[r2SCAN meta-GGA] TlPdPu2S4 (space group Cmcm, #63): Bader partial charge averaged over Tl sites = 0.66 e, Bader partial charge averaged over Pd sites = 0.05 e, Bader partial charge averaged over Pu sites = 1.81 e, Bader partial charge averaged over S sites = -1.08 e
[r2SCAN+U] Ag2GaCrF8 (space group Cmmm): total magnetic moment per atom = 0.25 μ_B/atom
[r2SCAN meta-GGA] YCo2Ga (space group R-3m, #166): zz component of the Ga electric-field-gradient tensor in its principal axis system = 12.1 ×10²¹ V/m², EFG asymmetry parameter η at the Ga site = 0.00, magnitude of the Ga quadrupole coupling constant = 50.0 MHz, highest nuclear quadrupole resonance frequency of gallium = 25.0 MHz
[r2SCAN meta-GGA] Zr3Ru2Ir (space group P4/mmm): average volume per atom = 17.5 Å³ per atom
[r2SCAN meta-GGA] AgZnF5 (space group C2/c, #15): average volume per atom = 14.4 Å³ per atom
[r2SCAN meta-GGA] RhCuAuZn (space group Pmmm, #47): electronic density of states at the Fermi level N(E_F) = 0.55 per eV per atom
[r2SCAN+rVV10] BaPb2Sb2 (space group R-3m, #166): avg. Bader vol. (Ba) = 29.6 Å3, avg. Bader vol. (Pb) = 32.7 Å3, avg. Bader vol. (Sb) = 43.2 Å3
[r2SCAN meta-GGA] La3ScIn4 (space group P4/mmm, #123): zz component of the Sc electric-field-gradient tensor in its principal axis system = 0.84 ×10²¹ V/m², EFG asymmetry parameter η at the Sc site = 0.00, magnitude of the Sc quadrupole coupling constant = 4.45 MHz, highest nuclear quadrupole resonance frequency of scandium = 0.953 MHz
[r2SCAN meta-GGA] La2IrCu3Sn4 (space group P-4m2, #115): ΔE_f = -0.51 eV per atom
[r2SCAN meta-GGA] MnInHfS3 (space group Cmcm, #63): d ln μ/d ln V of the magnetic moment μ = 0.29, K = 37.6 GPa
[r2SCAN+rVV10] Ca2NiIr (space group R3m, #160): minimum nickel–iridium bond distance d_min = 2.36 angstrom, minimum calcium–iridium bond distance d_min = 2.98 angstrom, minimum calcium–nickel bond distance d_min = 2.98 angstrom
[r2SCAN meta-GGA] Y6Ru5Rh (space group Immm, #71): real permittivity ε′ at 633 nm = -2.3, imaginary part of the dielectric constant at a wavelength of 633 nm = 11
[r2SCAN meta-GGA] lacunar spinel GaNb4Se8: avg. Bader vol. (Ga) = 15.0 Å3, avg. Bader vol. (Nb) = 14.3 Å3, avg. Bader vol. (Se) = 27.1 Å3
[r2SCAN+U+rVV10] TiGe2F8 (space group C2/m, #12): electron effective mass at 6° from the a axis = 11 m_e, electron effective mass along [010] = 18 m_e, electron effective mass in a direction tilted 6 degrees from the perpendicular to the ab plane = 24 m_e
[r2SCAN meta-GGA] BaPd2SnS4 (space group I-42m, #121): electronic density of states at the Fermi level N(E_F) = 0.22 per eV per atom
[r2SCAN+rVV10 shifted to the HSE06 gap] CdRuCl6 (space group C2/m, #12): long-wavelength refractive index = 1.99, electronic dielectric constant = 3.98, optical constant n at 589 nm = 2.21, long-wavelength Δn = 0.156, optical birefringence at 589 nm = 0.307, direct-transition absorption onset at α = 1 × 10⁴ cm⁻¹ = 2.08 eV
[r2SCAN+rVV10] Ba2SrSn2Sb4 (space group C2/m, #12): interband imaginary permittivity ε″ at 0.5 eV = 8.2, interband imaginary permittivity ε″ at 0.75 eV = 20, interband imaginary permittivity ε″ at 1 eV = 22, interband imaginary permittivity ε″ at 1.25 eV = 16, interband imaginary permittivity ε″ at 1.5 eV = 13, interband imaginary permittivity ε″ at 2 eV = 14
[r2SCAN+U] Sr2ZnFeO6 (space group Fm-3m, #225): occupation n_3d per Zn atom = 9.8, occupied Zn 3d band centre relative to E_F = -4.91 eV, occupation n_3d per Fe atom = 5.6, occupied Fe 3d band centre relative to E_F = -5.28 eV, occupation n_2p per O atom = 5.1, occupied O 2p band centre relative to E_F = -2.18 eV
[r2SCAN meta-GGA] NdTiGe (space group P4/nmm): average volume per atom = 22.7 Å³ per atom [experimental value: volume = 22.06 Å³/atom (diffraction)]
[r2SCAN meta-GGA] Nb3ZnC (space group Cmcm) (remark: metallic, and in good metals electrons carry most of the heat): Pugh's ductility index (B/G) = 2.16, longitudinal wave speed c_L = 6.33 km/s, shear sound velocity = 3.39 km/s, average sound velocity = 3.78 km/s, Debye temperature = 458 K, minimum lattice thermal conductivity = 1.2 W/(m·K)
[r2SCAN meta-GGA] V6FeCo (space group P4/mmm, #123): total magnetic moment per atom = 0.10 μ_B/atom
[r2SCAN meta-GGA] LaMnN2 (space group P1, #1): Pugh's ductility index (B/G) = 2.06, longitudinal wave speed c_L = 5.77 km/s, shear sound velocity = 3.13 km/s, average sound velocity = 3.50 km/s, Debye temperature = 423 K, minimum lattice thermal conductivity = 1.1 W/(m·K)
[HSE06 hybrid DFT] α-MnTe2O5: computed bandgap energy = 3.19 eV
[r2SCAN shifted to the HSE06 gap] Ca2AlTiSi2O9F (space group P-1, #2): direct-transition absorption onset at α = 1 × 10⁴ cm⁻¹ = 4.90 eV, computed blueshift of the absorption onset from the bandgap = 0.03 eV, direct-transition absorption onset at α = 10 × 10⁴ cm⁻¹ = 5.11 eV, linear absorption coefficient (direct transitions, 589 nm) = 0.00 per μm, ideal solar cell efficiency η (thickness L = 0.5 μm, direct absorption) = 0.0 %